Within EAM (force field), Ni [Fm-3m] (uniaxially strained by -1.5% along [110]) is found to have an energy relative to the unstrained cell of 1.795 meV/atom and a uniaxial stress, positive in tension of -3.651 GPa.
Within PBEsol, SrCaTi2O6 [Cmcm] (-2.25% biaxial strain in the (010) plane, other dimensions held) (remark: doubtful) is found to have an energy relative to the unstrained cell of 16.17 meV/atom.
AgScO$_{2}$ [P3m1] was studied in LDA (remark: without LO-TO splitting), where its highest zone-center phonon equals 715 cm⁻¹.
Within r²SCAN+D3(BJ), NbWSe$_{3}$Te [P3m1] is found to have a density of states within about 0.2 eV of the Fermi level of 0.522 states/eV per atom.
Within MACE-MPA-0 (machine-learned potential), ordered SnS0.25Se0.25Te0.5 [Pm, monoclinic] ((001) plane strained biaxially by -0.8%) (remark: doubtful: it relaxed to a cell whose proportions differ from the given one's by over 8%) is found to have an energy relative to the unstrained cell of 0.326 meV/atom and a mean in-plane stress, positive in tension of -0.207 GPa.
half-Heusler NbFeSb was studied in WC, where its Poisson's ratio (Hill average) equals 0.301, its longitudinal speed of sound in a polycrystal equals 5.817 km/s, its transverse speed of sound in a polycrystal equals 3.105 km/s and its elastic Debye temperature equals 399.4 K. In the lab, NbFeSb (F-43m) shows a Debye temperature of 375 K (polycrystal, calorimetric, C/T vs T² fit below 11 K).
TiTaGe$_{2}$ [Pmm2] ((001) in-plane biaxial strain of +1.2%) was studied in PBEsol, where its volume equals 16 Å³ per atom.
rocksalt SnSe was studied in SCAN (remark: doubtful: it includes the strain energy of another functional's geometry), where its energy relative to the Pnma structure equals 33.36 meV/atom.
Within PET-MAD-S 1.6 (machine-learned potential), a two-dimensional crystal of LiSbBr$_{4}$ is found to have a mean in-plane Young's modulus of the sheet of 19.22 N/m.
Sr$_{2}$GaMnO$_{5}$F [Pmmm] (shear strain of +4.5% between the [100] and [001] directions) was studied in PW91+U (remark: not the ground state), where its computed band gap equals 0.0 eV.
Hf$_{2}$TiO$_{6}$ [Immm] was studied in r2SCAN (remark: without LO-TO splitting), where its highest zone-center phonon equals 690 cm⁻¹.
Sn$_{2}$Pb$_{2}$Se$_{3}$Te [P4/mmm] was studied in LDA, where its formation energy equals -0.4 eV per atom.
Within PBEsol, Co$_{3}$Pd$_{4}$Ni$_{3}$ [Cm] (uniaxially strained by -2.4% along [100]) is found to have a volume of 12 Å³ per atom.
Within PBE0@PBE, Si3Ge3N8 [Pm] (+2.4% biaxial strain in the (001) plane, other dimensions held) is found to have a computed band gap of 4.7 eV.
Within PBE, Al$_{4}$PAs$_{2}$Sb [Cm] is found to have a computed smallest direct gap of 0.988 eV.
ordered W$_{0.75}$Mo$_{0.25}$O$_{3}$ [I4mm] ((001) in-plane biaxial strain of +2.4%) was studied in HSE06@PBE, where its computed band gap equals 1.9 eV.
Within PBEsol, LaAg$_{2}$ [Imma] ((010) in-plane biaxial strain of +3%) is found to have a density of states within about 0.2 eV of the Fermi level of 0.902 states/eV per atom, an energy relative to the unstrained cell of 13.39 meV/atom and a mean in-plane stress, positive in tension of 3.112 GPa.
Within r2SCAN, LaYLu$_{2}$O$_{6}$ [P4/mmm] (under 1.5 GPa) is found to have a volume of 15 Å³ per atom.
Within PBE+D3, ordered InP$_{0.75}$As$_{0.25}$ [P3m1] (remark: doubtful: it includes the strain energy of another functional's geometry) is found to have a formation energy of -0.3 eV per atom.
ordered AlTe$_{0.5}$Se$_{0.5}$ [R3m] (shear strain of +1.5% between the [11-20] and [0001] directions) was studied in SevenNet-l3i5+D3(BJ) (machine-learned potential), where its energy relative to the unstrained cell equals 0.149 meV/atom and its shear stress equals 0.111 GPa.
ordered Sn$_{0.375}$Si$_{0.125}$Ge$_{0.5}$ [Amm2] (uniaxially strained by -0.8% along [001]) was studied in PBEsol, where its computed band gap equals 0.0 eV.
ordered InP$_{0.25}$As$_{0.75}$ [Pmm2] was studied in PET-MAD-S 1.6 (machine-learned potential), where its volume equals 28 Å³ per atom.
Within PBE, SrSnP [P-6m2] is found to have a formation energy of -0.5 eV per atom.
Within SevenNet-0 (machine-learned potential), Co5Cu3 [Fmm2] is found to have a formation energy of 0.1 eV per atom.